Within LDA, Sc2GaN3 (scandium gallium nitride) (P-3m1) (-2.4% uniaxial strain along [11-20]) is found to have a cell volume per atom of 10.2 Å³/atom.

InAlO3 (R32) (+0.5% biaxial strain in the (0001) plane) was studied in PBEsol, where its cell volume per atom equals 10.6 Å³/atom.

Within PET-OMat-S (machine-learned potential), Ag6CSe (P-6m2) (at 12 GPa) is found to have a cell volume per atom of 16.1 Å³/atom.

Within PBE+U, NiO7P2Rb2 (Cm) is found to have a cell volume per atom of 14.7 Å³/atom.

SbInSe2Te (R3m) was studied in PBE+D3(BJ), where its cell volume per atom equals 27.5 Å³/atom.

Within PBEsol+D3(BJ), hexagonal CsMgCl3 (P63/mmc) (-0.5% biaxial strain in the (0001) plane) is found to have a cell volume per atom of 25.6 Å³/atom.

Within PBEsol, ScZnGaO4 (scandium zinc gallium oxide) (R3m) is found to have a cell volume per atom of 11.2 Å³/atom.

SSe2Sn3 (Immm) was studied in PBEsol, where its cell volume per atom equals 25.3 Å³/atom.

Be3Hg2ZnTe6 (beryllium mercury zinc telluride) (P3m1) was studied in PBE, where its cell volume per atom equals 28.1 Å³/atom.

Within PET-MAD-S 1.6 (machine-learned potential), the Ta-Nb compound TaNb2 (Fmmm) is found to have a cell volume per atom of 18.2 Å³/atom.

Ba2RuNbO6 (P4/mmm) was studied in PBE, where its cell volume per atom equals 13.6 Å³/atom.

ScInN2 (C2/m) (+1% biaxial strain in the (001) plane) was studied in PBEsol, where its cell volume per atom equals 12.1 Å³/atom.

Within LDA, hexagonal nickel(II) telluride (-0.5% biaxial strain in the (0001) plane) is found to have a cell volume per atom of 17.5 Å³/atom. Experimentally, unstrained NiTe (P63/mmc) has a volume of 18.15 Å³/atom (diffraction).

Within SevenNet-0 (machine-learned potential), TaNb2C3 (C2/m) (C2/m order with 39% unlike pairs) is found to have a cell volume per atom of 11.4 Å³/atom.

Zr3As (zirconium arsenide) (P6_3/mmc) was studied in PET-OMAD-S (machine-learned potential), where its cell volume per atom equals 19.5 Å³/atom.

Pb2SnSe3 (lead tin selenide) (Pmmm) was studied in MACE-MPA-0 (machine-learned potential), where its cell volume per atom equals 26.2 Å³/atom.

Ba2LaO6Sb (C2/m) was studied in PBEsol, where its cell volume per atom equals 16.0 Å³/atom.

Within PBEsol, MnCoNiGe (manganese cobalt nickel germanide) (F-43m) is found to have a cell volume per atom of 11.5 Å³/atom.

Within PBEsol, TaVS5 (I4mm) (at 6 GPa) is found to have a cell volume per atom of 26.6 Å³/atom.

Within PBE, PtNiGe2 (platinum nickel germanide) (Pmc2_1) (-0.5% uniaxial strain along [100]) is found to have a cell volume per atom of 15.3 Å³/atom.

Within PBE+U, Pb2HfMnO6 (lead hafnium manganese oxide) (P4mm) is found to have a cell volume per atom of 13.2 Å³/atom.

Within LDA+U, TaSbO5 (I4mm) is found to have a cell volume per atom of 18.3 Å³/atom.

RuNbN2 (ruthenium niobium nitride) (P3m1) was studied in PBE, where its cell volume per atom equals 12.6 Å³/atom.

Within PBEsol, SrAl2ZrO6 (strontium aluminum zirconium oxide) (P4/mmm) (at 6 GPa) is found to have a cell volume per atom of 9.7 Å³/atom.